crystal  space group  case  method  result  expt.
MgCd3Sb8Si2Br16  P3m1  -  rev-vdW-DF2  formation energy from the elements -0.63 eV/atom  -
(001)-oriented R-niobium(V) oxide surface  C2/m  -  r²SCAN+rVV10  surface energy σ 0.77 J m-2  -
(210)-oriented Ca2RhH6 surface  Fm-3m  -  r2SCAN meta-GGA  vacuum work function 2.69 eV  -
thenardite-type cadmium orthosilicate  -  -  r2SCAN meta-GGA  bulk modulus K 130 GPa  bulk modulus 119.2 GPa (single crystal, 298 K, single-crystal X-ray diffraction in a diamond-anvil cell to 9.51 GPa)
(0001)-oriented Co3Zn4 surface  P-3m1  slab: large  RPBE  RPBE ΔE_ads(*C) 4.92 eV; RPBE ΔE_ads(*O) 0.81 eV; RPBE adsorption energy difference E_ads(C) − E_ads(O) 4.11 eV  -
K2MgSn  P63/m  -  r2SCAN meta-GGA  formation energy from the elements -0.08 eV/atom  -
PbSnNb2S4  P3m1  -  r2SCAN meta-GGA  atomic volume 21.9 Å3/atom  -
TiTaAl2  P4/mmm  -  OFR2  computed E_g 0.00 eV  -
FeCo4Al3  P4/mmm  -  r2SCAN meta-GGA  total magnetic moment per atom 0.00 μB/atom  -
PtGeSe  Pca21  -  r²SCAN+rVV10  total magnetic moment per atom 0.00 μB/atom  -
AgMgInSe3  Cm  -  HSE06 with spin-orbit coupling where it matters, at 300 K  valence-band DOS effective mass m_d* from HSE06 2.24 mₑ  -
(010)-oriented Cd14SnTe16 surface  Cm  -  r²SCAN+rVV10  ionization potential (IP) 5.31 eV  -
(71-1)-oriented CaScHf3N5 surface  C2/m  -  r2SCAN meta-GGA  vacuum work function 1.78 eV  -
BaBi2O4  P1  -  r2SCAN meta-GGA  bulk modulus K 38 GPa  -
HfSi2O6  C2/c  -  r2SCAN meta-GGA  total magnetic moment per atom 0.00 μB/atom  -
CdIn39Bi39O  Pm  -  r²SCAN+rVV10  crystal density 8.76 g/cc; energy relative to competing phases 38 meV atom⁻¹; energy of cohesion 2.62 eV/atom; density of states at the Fermi energy 0.26 per eV per atom  -
Dy5Lu3Ir2Al2  F-43m  -  r2SCAN meta-GGA  bulk modulus K 74 GPa  -
(21-30)-oriented 2H delafossite YCuO2 surface  -  -  r2SCAN meta-GGA  surface energy σ 1.05 J m-2  -
(001)-oriented CaAl2ThO6 surface  Pmc21  -  r2SCAN meta-GGA  surface energy σ 1.59 J m-2  -
Ba2Ge2C3  C2/m  -  DFT (PBEsol)  formation energy from the elements -0.36 eV/atom  -
BaRhCu  Imma  -  r²SCAN+rVV10  weighted surface energy of the Wulff shape 0.91 J m-2; Wulff area ratio A_{hkl}/A_total for the dominant form 24 %; flatness of the minimum-surface-energy crystal shape 1.04; elongation of the Wulff shape 1.04; sphericity Ψ of the equilibrium particle shape 0.96; formation energy E_f of 5 nm NPs 0.006 eV/atom  -
Ag2In6Ga2As7Te3  C2  -  r2SCAN meta-GGA  total magnetic moment per atom 0.00 μB/atom  -
Fe3Ir5  Cmmm  -  r2SCAN meta-GGA  modulus of elasticity in shear 140 GPa; Young's modulus E 360 GPa  -
Ni2Cu3Bi  P4/nmm  -  r2SCAN meta-GGA  total magnetic moment per atom 0.00 μB/atom  -